Within CHGNet 0.3.0 (machine-learned potential), Ni₄GeSi₃ [No. 4] (-4.5% biaxial strain in the (001) plane) is found to have an energy relative to the unstrained cell of 16.07 meV/atom and a mean in-plane stress, positive in tension of -5.268 GPa.
Within GGA-PBEsol, Hf₃TiN₂ [No. 38] (+2.4% uniaxial strain along [001], other dimensions held) is found to have a density of states within about 0.2 eV of the Fermi level of 0.447 states/eV per atom, an energy relative to the unstrained cell of 8.727 meV/atom and a uniaxial stress, positive in tension of 8.251 GPa.
Within GGA-PBEsol, In₂GaP₃ [No. 156] (on the lattice of In2GaAs3) is found to have a shear modulus (Hill average) of 33.26 GPa, a Young's modulus (Hill average) of 78.39 GPa, an elastic constant C11 of 87.85 GPa, an elastic constant C12 of 18.96 GPa, an elastic constant C13 of 13.35 GPa and an elastic constant C33 of 98.92 GPa.
Within PBE+D3(BJ), MgHgI4 [P-4m2] is found to have an energy of formation of -0.95 eV per atom.
Within PET-OMat-S (machine-learned potential), Rh₆GeSi [No. 123] is found to have a bulk modulus of 223 GPa.
Within GGA-PBE, selenium [No. 12] (at 2 GPa) is found to have a mean Fermi velocity of 5.746 10⁵ m/s.
CdZnSi₂O₆ [No. 146] (-1.5% uniaxial strain along [1-100]) was studied in PET-OMAD-S (machine-learned potential), where its energy relative to the unstrained cell equals 1.936 meV/atom and its uniaxial stress, positive in tension equals -4.167 GPa.
Within GGA-PBEsol, MgZnO₂ [No. 166] (-3% uniaxial strain along [0001]) is found to have a volume of 9.4 Å³ per atom.
Within GGA-PBEsol, D019 Ti₃Ga is found to have a volume of 15.7 Å³ per atom. Measurements on it find a volume of 16.54 Å³/atom (diffraction).
Within GGA-PBEsol, Cu₄GaNbO₈ [No. 119] is found to have a volume of 11.4 Å³ per atom.
Within vdW-DF-C09, WSnS₃Se [No. 156] (+2% biaxial strain in the (0001) plane) is found to have a calculated band gap of 0.00 eV.
HfSn3Se8 [Cmmm] (at 2 GPa) was studied in GGA-PBEsol, where its longest distance from Se to its first shell of neighbours equals 3.082 Å and its change in volume equals -3.053 %.